When cadmium oxide (Fm$\bar{3}$m, No. 225) is calculated with GGA-PBEsol, the bulk modulus B$_0$ is 146 GPa. As measured, it has a bulk modulus of 147 GPa (powder, high-pressure X-ray diffraction).
When Y$_6$C$_2$N (C2/m, No. 12) is calculated with r²SCAN+rVV10, the bulk modulus B$_0$ is 71 GPa.